Calculated properties

DFT (LDA) run on 2H-SnS2 (P-3m1), sheet, 2 layers (remark: doubtful: differences from other cells or methods may come from unequal k-meshes, smearings or other settings) finished: hole mass (harmonic mean over directions) = 0.415 m_e
TPSS run on cadmium metasilicate (R32, No. 155), substitutional zinc impurity at the cadmium site (Zn_Cd), 1 in 8 (remark: doubtful: it includes the strain energy of another functional's geometry) finished: substitution energy = -1.19 eV
DFT-PBEsol run on LiGaO2 (Pna21) finished: volume = 10.8 Å³/atom; vs experiment: volume 10.75 Å³/atom (diffraction)
DFT-PBEsol run on intermetallic HfTa (11-20) surface (R-3m, No. 166), 10.6 Å film finished: work function = 3.54 eV
RPBE run on zirconium titanium nickel silicide ZrTiNiSi₃ (Amm2, No. 38), (010) surface, 7.4 Å film (remark: doubtful: it includes the strain energy of another functional's geometry) finished: surface energy = 1.60 J/m2
DFT-PBEsol run on Au2In3Sn (R3m), (11-20) surface, 7.0 Å film finished: mean distance to the nearest neighbour = 2.802 Å, distance between the film's outermost nuclei = 4.934 Å, shortest distance between two atoms = 2.747 Å
DFT-PBE run on intermetallic TaAl (Cmmm, No. 65) finished: density of states within about 0.2 eV of the Fermi level = 0.358 states/eV per atom, mean Fermi velocity = 5.649 10⁵ m/s
PBE+D2 run on NaCuCl2 (P3m1) finished: calculated smallest direct gap = 0.985 eV
WC run on magnesium tantalum niobium oxide MgTaNbO₆ (P-42₁m, No. 113) finished: calculated band gap = 2.32 eV
PBE+D3(BJ) run on zirconium molybdenum sulfide ZrMoS₄ (Pmmn, No. 59), 2D slab, 1 layer finished: density of states within about 0.2 eV of the Fermi level = 0.577 states/eV per atom
DFT (LDA) run on zinc cobalt sulfide ZnCo₂S₄ (I4₁/amd, No. 141) finished: calculated widest gap near the Fermi level = 0.490 eV, calculated gap between filled and empty levels = 0.490 eV
DFT-PBEsol run on ordered Hf₀.₅Zr₀.₅PI₀.₂₅Cl₀.₇₅, 2D slab (remark: doubtful) finished: ionization energy = 5.63 eV
vdW-DF-cx run on alpha-moly disilicide (001) surface, 11.7 Å film finished: density of states within about 0.2 eV of the Fermi level = 0.325 states/eV per atom
DFT-r2SCAN run on scandium gallium nitride Sc₅GaN₆ (P-3m1, No. 164), substitutional titanium impurity at the scandium site (Ti_Sc) (site 3 of 3), 1 in 20 (remark: doubtful) finished: substitution energy = 0.32 eV
DFT-PBEsol run on Ge7Si (R3), neutral Si vacancy, 32-atom cell finished: density of states within about 0.4 eV of the Fermi level = 0.230 states/eV per atom
MS2 run on Ge3Si (R3m), (11-20) surface, 7.9 Å film, hydrogen-capped finished: ionization energy = 4.74 eV
HSE06@PBE run on ordered InSe₀.₅S₀.₅ (R3m, No. 160) finished: calculated widest gap near the Fermi level = 1.070 eV, calculated gap between filled and empty levels = 1.070 eV
PET-OMat-S (machine-learned potential) run on intermetallic Zr₃Ag (P4/mmm, No. 123), substitutional zinc impurity at the silver site (Zn_Ag), under -1% of biaxial strain in the (001) plane, 1 in 8 finished: substitution energy = -0.65 eV
DFT-r2SCAN run on ordered Al₀.₂₅In₀.₅Ga₀.₂₅As (P-42m, No. 111), substitutional silicon impurity at the indium site (Si_In), 1 in 8 finished: calculated widest gap near the Fermi level = 0.701 eV, calculated gap between filled and empty levels = 0.000 eV
DFT (LDA) run on zirconium tantalum telluride ZrTaTe₄ (P-3m1, No. 164) finished: density of states within about 0.4 eV of the Fermi level = 0.497 states/eV per atom
DFT-HSE06 run on aluminium antimonide (110) surface (F-43m, No. 216), 6.5 Å film finished: ionization energy = 5.32 eV; vs experiment: ionisation energy 5.22 eV ((110) face)
DFT-PBE run on strontium titanium telluride SrTiTe₃ (P6₃/mmc, No. 194) finished: formation energy = -0.93 eV/atom
DFT-r2SCAN run on ordered PdSi₀.₅Ge₀.₅ (Pmc2₁, No. 26) finished: lattice constant a = 3.497 Å, lattice constant b = 6.214 Å, lattice constant c = 5.697 Å
HSE06@PBE run on CdSb-type zinc monoantimonide (001) surface, 8.1 Å film finished: electron affinity = 3.93 eV